Calculated properties

trigonal MgZn4CdO6 (P3m1), -0.8% biaxial strain parallel to (0001) / DFT-PBE / ε⊥ (normal to the (0001) plane): 0.724 %
WSeTe (P63mc), -1% uniaxial strain along [11-20] / GW (G0W0@PBE) / calculated energy band gap: 0.98 eV
monoclinic CdHg2Te3 (C2), +1.5% uniaxial deformation along [100], cell otherwise fixed / PET-OMAD-S (machine-learned potential) / E_strained − E_unstrained: 1.002 meV/atom / σ_uniaxial (tensile > 0): 0.702 GPa
cubic MgMn2Se4 (Fd-3m), ferromagnetically ordered / DFT-PBE (remark: doubtful) / density of states N(E) averaged over approximately EF ± 0.4 eV: 0.715 states/eV per atom / spin polarisation in the vicinity of the Fermi level: -58.71 %
rhombohedral Ge3Si (R3m), -0.75% biaxial strain parallel to (0001) / DFT-PBEsol / calculated minimum direct band gap: 0.437 eV
tetragonal InPS4 (I-4), +3% uniaxial deformation along [100], cell otherwise fixed / DFT-PBE / lowest q = 0 optical phonon frequency ν_opt (minus sign if imaginary): 72.84 1/cm / mean electronic dielectric constant ε∞: 5.229 / orientationally averaged refractive index in the long-wavelength limit: 2.287 [measured: unstrained InPS4 (I-4): refractive index 2.4518 (at 577 nm, along c)]
trigonal CrMnPSb (P3m1), at the lattice parameters of CrMnPAs / DFT-PBEsol / net spin moment: 0.81 Bohr magnetons per atom
orthorhombic BaZrTi2O7 (Imma) / DFT (LDA) / calculated energy band gap: 2.46 eV
orthorhombic Al4N3P (Amm2) / vdW-DF2 / atomic volume: 13.6 Å³/atom
rhombohedral Mg2TiGeO6 (R3), +1.5% biaxial strain parallel to (0001), zero out-of-plane strain / DFT-PBEsol / E_strained − E_unstrained: 6.014 meV/atom / average in-plane stress (σxx + σyy)/2 (tensile > 0): 6.720 GPa
hexagonal MnV (P-6m2) / DFT-PBE / density of states N(E) averaged over approximately EF ± 0.2 eV: 1.650 states/eV per atom / average Fermi velocity: 2.687 10⁵ m/s / spin polarisation in the vicinity of the Fermi level: -7.66 % / largest local magnetic moment (spin contribution): 1.344 Bohr magnetons
trigonal Ta2GeSn (P3m1) / DFT-r2SCAN / calculated energy band gap: 0.00 eV
monoclinic NiWO4 (nickel(II) tungstate) (P2/c), -2.4% [001] uniaxial strain / DFT-r2SCAN / net spin moment: 0.33 Bohr magnetons per atom
1T-VTe2 (P-3m1) / DFT (LDA) / lowest q = 0 optical phonon frequency ν_opt (minus sign if imaginary): 112.9 1/cm
tetragonal PbSnO3 (lead metastannate) (P4mm) / DFT-PBEsol / lowest q = 0 optical phonon frequency ν_opt (minus sign if imaginary): -63.26 1/cm / mean electronic dielectric constant ε∞: 5.921
cubic Nb3Sn (niobium stannide) (Pm-3m) / DFT-PBEsol / calculated energy band gap: 0.00 eV [measured: Nb3Sn (A15, Pm-3n): band gap 0 eV (a metal, no gap)]
A-gadolinium(III) oxide, +2% biaxial strain parallel to (0001) / PET-OMat-S (machine-learned potential) / atomic volume: 14.7 Å³/atom [measured: unstrained Gd2O3 (Ia-3): volume 15.70 Å³/atom (diffraction)]
tetragonal ZnCdTe2 (P-4m2), +3.6% biaxial strain parallel to (001), zero out-of-plane strain / PBEsol+D3(BJ)+U (remark: without LO-TO splitting) / highest-frequency Γ mode without LO–TO splitting: 162 1/cm
orthorhombic KScTi2O6 (Amm2) / DFT-PBE / calculated minimum direct band gap: 3.115 eV
orthorhombic MnFe2Co2 (Fmmm) / DFT-PBEsol / unit cell dimension a: 2.757 Å / unit cell dimension b: 3.978 Å / lattice constant c: 19.80 Å / density: 8.702 g/cm^3 / mean nearest-neighbour (NN) spacing: 2.409 Å / shortest Fe–neighbor distance in the first coordination shell: 2.409 Å
MnFePdNi (P4mm), +1.12% shear strain between [100] and [001] / DFT-PBEsol / net spin moment: 1.85 Bohr magnetons per atom
hexagonal V2CO (P-6m2) / PBEsol+U / atomic volume: 9.0 Å³/atom
tetragonal Ga6P5As (P-4m2), +0.5% [100] uniaxial strain / DFT-PBEsol (remark: doubtful) / effective mass of electrons: 0.31 m0
InGaN2 (P3m1), -1.5% uniaxial strain along [11-20], other dimensions held / HSE06@PBE / calculated minimum direct band gap: 1.368 eV [measured: In0.5Ga0.5N (alloy, wurtzite, P63mc): band gap 1.75 eV (film, 295 K, optical absorption)]
monoclinic YLuO3 (P2_1/m) / DFT-PBEsol / atomic volume: 12.7 Å³/atom
hexagonal HfNbN2 (P-6m2), +2% uniaxial deformation along [11-20], cell otherwise fixed / SevenNet-0 (machine-learned potential) / lowest q = 0 optical phonon frequency ν_opt (minus sign if imaginary): 106.8 1/cm
AgGaS2 (P-4m2) / DFT-PBEsol / calculated energy band gap: 0.59 eV [measured: AgGaS2 (phase not stated): band gap 2.7 eV (direct)]
VSe2 (vanadium diselenide), two-dimensional structure / DFT-PBEsol / largest local magnetic moment (spin contribution): 0.867 Bohr magnetons
MnCoNi6 (C2/m), +1% biaxial strain in the (001) plane, other dimensions held / DFT-PBEsol / net spin moment: 1.10 Bohr magnetons per atom
marcasite-type ruthenium diarsenide (Pnnm), +2% biaxial strain parallel to (001) / DFT-r2SCAN / E_strained − E_unstrained: 16.82 meV/atom / average in-plane stress (σxx + σyy)/2 (tensile > 0): 7.663 GPa
SrLiSn (P63/mmc), +1.5% biaxial strain in the (0001) plane / TPSS (remark: doubtful) / density of states N(E) averaged over approximately EF ± 0.4 eV: 0.220 states/eV per atom
monoclinic RhPt2Pd2Au3 (P2/m) / DFT-PBE (remark: doubtful: the k-mesh, or the interpolation on it, may be too coarse) / net spin moment: 0.13 Bohr magnetons per atom